1. antifluorite K2S: PBE atomic volume 34.7 Å³ per atom [measured: volume 33.65 Å³/atom (diffraction)]
2. NbWMoNi (F-43m): r2SCAN elastic stiffness constant C44 97.21 GPa, direction-averaged Drude plasma frequency 4.846 eV, direction-averaged ρλ 7.848 10⁻¹⁶ Ω m², Poisson's ratio (Voigt–Reuss–Hill average) 0.389
3. TiZr2NbN4 (P-6m2), on the lattice of HfZr2NbN4: PBEsol ⟨dNN⟩ 2.222 angstrom, ⟨d⟩ from the Ti site to its 6 NNs 2.195 angstrom
4. rock-salt ZrN, under biaxial strain of -0.75% in the (001) plane: r2SCAN intrinsic resistivity at 300 K 13.8 uOhm cm [measured: unstrained ZrN (Fm-3m): resistivity 20 μΩ cm (ceramic)]